{"formula": "FeNi₃Al₄", "sg": "P4/mmm, #123", "case": "+1.2% (100) biaxial strain", "xc": "PET-OMAD-S (machine-learned potential)", "remark": "without LO-TO splitting", "highest optical phonon frequency at Γ [cm^-1]": 377}
{"formula": "Mg₃Cu₂In", "sg": "P4/mmm, #123", "xc": "HSE06", "remark": "doubtful: this method may have relaxed the cell to another structure than the given one; without LO-TO splitting", "highest optical phonon frequency at Γ [cm^-1]": 258}
{"formula": "Ga3P2Sb", "sg": "Cm", "xc": "PET-OMAD-S (machine-learned potential)", "remark": "without LO-TO splitting", "highest optical phonon frequency at Γ [cm^-1]": 355, "lab value": "Ga3P2Sb (alloy, F-43m): highest zone-centre phonon 335 cm⁻¹ (film, Raman scattering)"}
{"formula": "SrLaNi₂N₂", "sg": "P4̄m2, #115", "xc": "PBEsol", "remark": "without LO-TO splitting", "highest optical phonon frequency at Γ [cm^-1]": 726}
{"formula": "BiGaO3", "sg": "Pcca", "case": "+0.75% biaxial strain in the (010) plane", "xc": "PBEsol", "remark": "without LO-TO splitting", "highest optical phonon frequency at Γ [cm^-1]": 701}
{"formula": "La₂PdZnAs₂O₂", "sg": "P4̄m2, #115", "case": "+2.4% (110) biaxial strain", "xc": "PBEsol", "remark": "without LO-TO splitting", "highest optical phonon frequency at Γ [cm^-1]": 438}
{"formula": "NiCuSn", "sg": "I4/mmm", "xc": "PET-OMAD-S (machine-learned potential)", "remark": "without LO-TO splitting", "highest optical phonon frequency at Γ [cm^-1]": 235}
{"formula": "InGa₄P₂As₃", "sg": "R3m, #160", "case": "(0001) in-plane biaxial strain of +2.4%, no out-of-plane cell relaxation", "xc": "MACE-MPA-0 (machine-learned potential)", "remark": "without LO-TO splitting", "highest optical phonon frequency at Γ [cm^-1]": 334}